Simulation summary

Within PET-OMat-S (machine-learned potential), tetragonal C$_2$FeNi$_5$Zn$_2$ (space group #139) is found to have an E$_{form}$ of -0.1 eV/atom.

Within PET-OMAD-S (machine-learned potential), tetragonal Hg$_3$La$_2$Sr (space group #123) (remark: without LO-TO splitting) is found to have a highest phonon wavenumber at q = 0 (without LO–TO splitting) of 109 cm-1.

Within GFN1-xTB (tight binding), trigonal Al$_2$AsGa$_2$P$_3$ (space group #156) is found to have a mean atomic volume of 22 Å³ per atom.

In the lab, TeO3 (R-3c) shows a volume of 11.35 Å³/atom (diffraction). TeO3 (space group R-3c) was studied in r²SCAN, where its mean atomic volume equals 12 Å³ per atom.

Experiment gives Co (P63/mmc) an ordered moment of 1.72 μB (for Co, 0 K, neutron diffraction). hcp Co was studied in HISS (remark: doubtful: it relaxed to a cell whose proportions differ from the given one's by over 8%), where its density of states within about 0.4 eV of the Fermi energy equals 0.490 states/eV per atom, its spin polarization ratio near the Fermi energy equals -55.79 % and its largest single-site spin moment (m$_{max}$) equals 2.136 μB.

Within MS1, monoclinic CaNbO$_6$Sb (space group #8) is found to have a computed minimum direct band gap of 3.439 eV.

Within GGA-PBEsol, tetragonal Mg$_2$Na$_2$PSb (space group #99) (remark: without LO-TO splitting) is found to have a highest phonon wavenumber at q = 0 (without LO–TO splitting) of 316 cm-1.

orthorhombic Lu$_3$N$_4$Nb (space group #65) (constrained to the Sc$_3$NbN$_4$ lattice) was studied in HSE, where its density of states within about 0.2 eV of the Fermi energy equals 0.165 states/eV per atom.

hexagonal PtScSn (space group #186) was studied in PET-MAD-S 1.6 (machine-learned potential), where its lowest zone-center optical phonon frequency (negative if imaginary) equals 66.13 cm-1.

Within vdW-DF3-opt2, trigonal Al$_2$CaCu$_2$Sc (space group #164) is found to have a density of states within about 0.2 eV of the Fermi energy of 0.492 states/eV per atom.

Within GGA-PBEsol, LiCdPTe4 (space group I-4) (remark: without LO-TO splitting) is found to have a highest phonon wavenumber at q = 0 (without LO–TO splitting) of 353 cm-1.

Sn2Bi2Te5 (space group P-3m1) was studied in r²SCAN+rVV10, where its lowest zone-center optical phonon frequency (negative if imaginary) equals 23.90 cm-1.

tetragonal CuRu$_2$Y$_3$ (space group #123) was studied in r²SCAN, where its ab-plane electron-phonon resistivity at 300 K equals 15.34 micro-ohm cm, its phonon-limited resistivity along the c axis at 300 K equals 9.903 micro-ohm cm, its electron-phonon coupling strength λ equals 0.251 and its average distance an electron travels between collisions at 300 K equals 11.94 nm.

Within PBEsol+D3(BJ), Ba3AlO (space group Pm-3m) is found to have an E$_{form}$ of -1.2 eV/atom.

Within M05, rhombohedral AlGa$_3$N$_3$P (space group #160) (biaxial ε$_∥$ = +2%, (0001) plane) is found to have a computed minimum direct band gap of 1.754 eV.

orthorhombic In$_2$NbRh$_4$Ta$_3$ (space group #38) was studied in GGA-PBEsol, where its lowest zone-center optical phonon frequency (negative if imaginary) equals 69.69 cm-1.